monoclinic KHAs2O6 in C2, No. 5 / HSE06 hybrid DFT / V/N 16 A^3/atom; vs measured: KHAs2O6 (P21/c): volume = 13.29 Å³/atom (293 K, diffraction)
CsCl-type LaAg in Pm-3m / r2SCAN meta-GGA / E_form -0.3 eV/atom
tetragonal CsHg2 in I4/mcm, No. 140 / r2SCAN meta-GGA / density ρ 7.07 g/cc / formation energy ΔEcp relative to the most competing phases 89 meV atom⁻¹ / cohesion energy 0.74 eV/atom / density of states at the Fermi level 0.54 per eV per atom
triclinic VP2O7 in P1, No. 1 / r²SCAN+U / largest atomic magnetic moment 0.79 μ_B / saturation magnetic polarisation Js 0.00 T / energy advantage of parallel spin alignment over the best alternative arrangement -2 meV per magnetic atom
CoF2 in P42/mnm / r²SCAN+rVV10 / density ρ 4.70 g/cc / formation energy ΔEcp relative to the most competing phases -224 meV atom⁻¹ / cohesion energy 4.51 eV/atom; vs measured: density = 4.46 g/cm³ (tetragonal), cohesive energy = 4.37 eV per atom (heats of formation)
monoclinic MnOsO4 in P2_1/c, No. 14 / r²SCAN+U / density ρ 7.98 g/cc / density of states at the Fermi level 0.238 per eV per atom
trigonal Ba2RhNbSe6 in P-3m1, No. 164 / r²SCAN+rVV10 / V/N 26 A^3/atom
orthorhombic CaSiN2 in Pna2_1, No. 33 / r2SCAN meta-GGA / density ρ 3.22 g/cc / cohesion energy 5.51 eV/atom
orthorhombic KTaTe3 in Cmc2_1, No. 36 / r²SCAN+rVV10 / E_form -0.7 eV/atom
cubic ZrAuGa in F-43m, No. 216 / r2SCAN meta-GGA / calculated energy band gap 0.8 eV
tetragonal MnB in I4_1/amd, No. 141 / r2SCAN meta-GGA / density ρ 6.50 g/cc / formation energy ΔEcp relative to the most competing phases 12 meV atom⁻¹ / cohesion energy 5.17 eV/atom / density of states at the Fermi level 0.29 per eV per atom; vs measured: MnB (orthorhombic, Pnma): density = 6.45 g/cm³ (298 K)
rhombohedral KCuSe in R3m, No. 160 / r2SCAN meta-GGA / density ρ 3.91 g/cc / formation energy ΔEcp relative to the most competing phases 103 meV atom⁻¹ / cohesion energy 3.14 eV/atom
orthorhombic Fe5Co2P in Cmcm, No. 63 / r2SCAN meta-GGA / V/N 12 A^3/atom
trigonal Cr2V3Se6 in P-31m, No. 162 / r2SCAN meta-GGA / calculated energy band gap 0.4 eV
orthorhombic LiCrPO4 in Fdd2, No. 43 / r²SCAN+U+rVV10 / density ρ 3.52 g/cc / formation energy ΔEcp relative to the most competing phases 56 meV atom⁻¹
orthorhombic KScCl3 in Pnma, No. 62 / r2SCAN meta-GGA (remark: the magnetic order is undecided) / magnetization M 0.2 Bohr magnetons per atom